Computed values

When ordered AlAs₀.₅Sb₀.₅ in R3m, No. 160 is calculated with LDA, the theoretical bandgap is 0.26 eV. When MgGe₂WO₅ in P3m1, No. 156 is calculated with r2SCAN (remark: doubtful: it includes the strain energy of another functional's geometry), the enthalpy of formation is -1.36 eV/atom. We ran PBEsol on HfSnO₂S₂ in Cmmm, No. 65 (pressure: 16 GPa) and found that its electronic DOS in a window of about ±0.2 eV centered on the Fermi energy is 0.137 states/eV per atom. When Mg₂TiO₄ in P4₁22, No. 91 ((001) biaxial strain, ε = -3%) is calculated with AM05, the theoretical bandgap is 3.44 eV. We ran LDA on Al and found that its density of states at the Fermi level is 0.420 states/eV per atom and its mean carrier speed at the Fermi energy is 14.46 10⁵ m/s. As measured, WS2 (R3m) has an optical gap of 2.07 eV (3R). When 3R-WS₂ in R3m, No. 160 is calculated with PBE0@PBE, the theoretical bandgap is 2.01 eV. We ran PBEsol on InAlAsSb in P3m1 (+1.5% biaxial strain in the (10-10) plane) and found that its lowest optical phonon frequency at Γ (imaginary shown as negative) is 43.58 cm⁻¹. When LaYAl₂O₆ in R32, No. 155 (uniaxial strain ε = +1% along [0001]) is calculated with HSE06@PBE, the theoretical bandgap is 6.65 eV. When TiNbCo₆ in P-6m2, No. 187 is calculated with MACE-MPA-0 (machine-learned potential) (remark: without LO-TO splitting), the highest-frequency Γ mode without LO–TO splitting is 248 cm⁻¹. We ran PBE on YScIn₂O₆ in P-3m1, No. 164 and found that its theoretical bandgap is 2.02 eV. Experimentally, GeTe (Fm-3m) has a volume of 27.16 Å³/atom (diffraction). We ran rVV10 on cubic GeTe in Fm-3m and found that its volume per atom is 28.3 Å3/atom. As measured, Mg0.25Zn0.75O (alloy, wurtzite, P63mc) has a band gap of 3.8 eV (film, 300 K, optical absorption). When ordered Mg₀.₂₅Zn₀.₇₅O in Pmm2, No. 25 (uniaxial strain ε = -1.6% along [100]) is calculated with PBE+U, the theoretical smallest direct gap is 2.092 eV. We ran PBE+D3(BJ) on Sn3S4Se2 in Cm (-1.5% biaxial strain in the (001) plane) and found that its volume per atom is 23.2 Å3/atom. We ran LAK on ordered Hf₀.₅Zr₀.₅N in P4/mmm, No. 123 (uniaxial strain ε = -1% along [100]) and found that its volume per atom is 12.0 Å3/atom. When RbCoAsO4 in Pna21 is calculated with PBE+U, the maximum local spin moment is 2.700 Bohr magnetons. We ran r2SCAN on CdSbS₂Br in C2/m, No. 12 and found that its static k value is 34.8.